Crystal  Symmetry  System  Functional  Remark  Result  expt.
Ti3AlC2 MAX phase  -  -1.5% biaxial strain in the (0001) plane  PET-OMat-S (machine-learned potential)  -  volume 12.5 Å³/atom  -
InAlSb2  P3m1  +0.5% biaxial strain in the (0001) plane  DFT-PBEsol  without LO-TO splitting  highest zone-center phonon frequency 303 cm-1  -
TiO2  Fd-3m, No. 227  +2.4% biaxial strain in the (001) plane, other dimensions held  PBE+U  doubtful  hole mass (harmonic mean over directions) 1.450 m_e  unstrained TiO2 (anatase, I41/amd): hole mass = 0.8 m_e (298 K)
KLaSnRuO6  F-43m, No. 216  -  MACE-MPA-0 (machine-learned potential)  without LO-TO splitting  highest zone-center phonon frequency 763 cm-1  -
PdTe2  P-3m1  +2% uniaxial strain along [1-100], other dimensions held  DFT-PBEsol  -  density of states within about 0.2 eV of the Fermi level 0.490 states/eV per atom; energy relative to the unstrained cell 3.342 meV/atom; uniaxial stress, positive in tension 2.241 GPa  -
Zr2SnPtS8  -  sheet, on the lattice of Zr2SnPtSe8  DFT-PBE  -  electron affinity 5.93 eV  -
Co3SeSn2S  R3m  -  DFT-PBEsol  -  lattice constant a 5.320 Å; lattice constant c 13.26 Å; density 8.047 g/cm³; mean distance to the nearest neighbour 2.300 Å  -
ordered In0.5Ga0.5P0.5As0.5  P3m1, No. 156  at 1 GPa  HSE06+D3(BJ)  -  calculated band gap 0.73 eV  -
MgZnPI  P3m1  -  DFT-PBEsol  -  lowest optical phonon at the zone centre (negative if imaginary) 61.51 cm⁻¹  -
Cu2CdSnO4  P-3m1, No. 164  -0.75% biaxial strain in the (0001) plane  DFT (LDA)  -  calculated band gap 0.00 eV  -
ordered InSe0.5S0.5  P-6m2, No. 187  -  SevenNet-l3i5+D3(BJ) (machine-learned potential)  without LO-TO splitting  highest zone-center phonon frequency 274 cm-1  -
ordered Ga0.75Al0.25N  Pm, No. 6  -1% biaxial strain in the (001) plane  PET-OMat-S (machine-learned potential)  -  energy relative to the unstrained cell 2.798 meV/atom; mean in-plane stress, positive in tension -3.903 GPa  -
PbSb2Te4  R-3m, No. 166  +3% biaxial strain in the (0001) plane  r2SCAN+rVV10  -  calculated band gap 0.28 eV  -
In2PSb  P-4m2  -  DFT (LDA)  doubtful  elastic constant C44 33.52 GPa; Poisson's ratio (Hill average) 0.312; Vickers hardness (empirical estimate) 3.748 GPa; longitudinal speed of sound in a polycrystal 4.051 km/s; transverse speed of sound in a polycrystal 2.116 km/s; elastic Debye temperature 230.4 K  -
ordered W0.5Mo0.5O3  Pm, No. 6  +2.4% uniaxial strain along [010], other dimensions held  optB88-vdW  -  calculated band gap 1.29 eV  -
ordered InP0.8As0.2  Cm, No. 8  -  GFN1-xTB (tight binding)  without LO-TO splitting  highest zone-center phonon frequency 345 cm-1  -
Mg3Bi2S2Cl8  C2/m, No. 12  -  PET-OMAD-S+D3(BJ) (machine-learned potential)  -  shear modulus (Hill average) 14.31 GPa; Young's modulus (Hill average) 37.92 GPa; Poisson's ratio (Hill average) 0.325; longitudinal speed of sound in a polycrystal 3.696 km/s; transverse speed of sound in a polycrystal 1.883 km/s; elastic Debye temperature 220.9 K  -
ordered SnS0.5Se0.5  Pmm2, No. 25  -0.75% uniaxial strain along [001]  DFT-PBE  -  volume 26.8 Å³/atom  -
diamond cubic Si  Fd-3m, No. 227  -  CHGNet 0.3.0 (machine-learned potential)  -  volume 20.4 Å³/atom  volume = 20.02 Å³/atom (diffraction)
HfZr2CrF12  R-3m, No. 166  +2.4% biaxial strain in the (0001) plane  DFT-PBEsol  doubtful  density of states within about 0.4 eV of the Fermi level 0.585 states/eV per atom; spin polarisation near the Fermi level 29.82 %  -
ordered CdTe0.25S0.75  P-43m, No. 215  +2.4% uniaxial strain along [111], other dimensions held  PET-MAD-S 1.6+D3(BJ) (machine-learned potential)  without LO-TO splitting  highest zone-center phonon frequency 264 cm-1  -
PdGe  P6_3/mmc, No. 194  started as wurtzite  SCAN  doubtful  density of states within about 0.2 eV of the Fermi level 0.575 states/eV per atom; mean Fermi velocity 6.601 10⁵ m/s  -
ordered Hf0.5Ti0.5O2  R-3m, No. 166  at 5 GPa  DFT-PBEsol  -  mean electron effective mass 0.92 m_e  -
TiMo2PtS8  P3m1  +1% biaxial strain in the (0001) plane  PBE+D3(BJ)  -  lattice constant a 3.260 Å; lattice constant c 23.41 Å; density 5.328 g/cm³; mean distance to the nearest neighbour 2.413 Å; shortest distance from Pt to its first shell of neighbours 2.350 Å; longest distance from Pt to its first shell of neighbours 2.488 Å  -
ZnSn3O4  P4mm, No. 99  at 3 GPa  rVV10  -  volume 16.6 Å³/atom  -
As2Se3  -  2D slab  DFT-PBEsol  -  formation energy -0.11 eV/atom  -
ordered In0.5Ga0.5P  P3m1, No. 156  -  r2SCANh  -  calculated band gap 1.85 eV  In0.5Ga0.5P (alloy, F-43m): band gap = 1.85 eV (direct)
LaScTa2O8  Cm  -2% uniaxial strain along [100]  DFT-PBEsol  -  volume 13.1 Å³/atom  -
ordered Hf0.75Ti0.25B  Cmmm, No. 65  at 6 GPa  DFT-PBEsol  -  lattice constant a 6.607 Å; lattice constant b 9.357 Å; lattice constant c 3.318 Å; density 10.14 g/cm³; mean distance to the nearest neighbour 2.307 Å; shortest distance from Hf to its first shell of neighbours 2.341 Å  -
YSc2In2N5  Cmmm  -  DFT-PBEsol  doubtful: it includes the strain energy of another functional's geometry  energy relative to the I4mm order 4.431 meV/atom  -
Pt2SSe3  -  sheet, -1% biaxial strain in its plane  DFT-PBE  doubtful  electron affinity 4.17 eV  -
AlB5As6  P-62m, No. 189  -  PBE+D3(BJ)  -  calculated band gap 0.28 eV  -